Compound, Space group, System, lab value, Theory, Remark, Calculated bandgap energy [eV]
Ag2 S2 Sr1, I4_1/amd, +1% [110] uniaxial strain, -, r²SCAN, -, 2.5
Ba2 H2 Se1, P-3m1, under 8 GPa pressure, -, HSE06, -, 2.8
Ge1 Lu1 Ni4, F-43m, cell parameters taken from LuNi4Sn, -, HSE06, -, 0.0
Mo1 Se1 Te1, Cm, -, -, evGW0@r2SCAN, -, 1.2
wolframite-type NiWO4, -, "(100) biaxial strain, ε = +1.5%", "NiWO4 (P2/c): optical gap 3.0 eV (from a Tauc plot that assumes an indirect gap, at room temperature, by optical absorption, on a platelet of compacted powder)", HSE06, not the ground state, 3.6
Cd5 Cu1, P4/mmm, -, -, LAK, -, 0.0
Ga1 N1 Zr2, R3m, -, -, HSE06, -, 0.0
ordered Cs0.5Rb0.5PF4, C2, cell parameters taken from CsRbAs2F8, -, HSE06, -, 6.1
Zr3SSeTe4, P3m1, +2% biaxial strain in the (0001) plane, -, r²SCAN, -, 0.0
ordered Mg0.4Zn0.6Se0.8Te0.2, Imm2, -, -, HSE06, -, 2.2
Al1 Ga1 In1 Sb3, Imm2, -, -, LDA, -, 0.0
Ca1 La1 Ni1, Cmcm, -, -, GGA-PBEsol, -, 0.0
ordered Sr2Zn0.5Cd0.5Bi2, Cm, +3.6% biaxial (001) strain at constant perpendicular cell length, -, HSE06, -, 0.3
GaNbO4, F-43m, +0.75% uniaxial strain along [110], -, N12, -, 5.2
ScTaO4, C2/c, -3.6% biaxial strain in the (001) plane, -, r2SCAN+D3(BJ), -, 4.3
Ga1 Na1 O4 Pb1, I-4, -, -, DD-r2SCANH, -, 4.0
Sb2 Se2 Te1, R-3m, under 3 GPa pressure, -, HSE03, -, 0.3
LaMgNi2Ga2, C2/m, -, -, HSE12s, -, 0.0
ReGa, P213, -, -, HSE06, -, 0.0
Bi1 In1 O3, R3c, -, -, evGW@r2SCAN, -, 4.5
C2 In1 Sn1 Ti4, P-6m2, cell parameters taken from Ti4InAlC2, -, HSE06, -, 0.0
Mo1 Ta7, Cmmm, "(010) biaxial strain, ε = -1.6%", -, HSE06, -, 0.0
Cl1 F3 Pt2 S2, P1, -, -, DD-r2SCANH, -, 3.7
ordered Ga0.4Al0.6P0.8As0.2, Imm2, "(010) biaxial strain, ε = -1.2%", -, HSE06, -, 2.1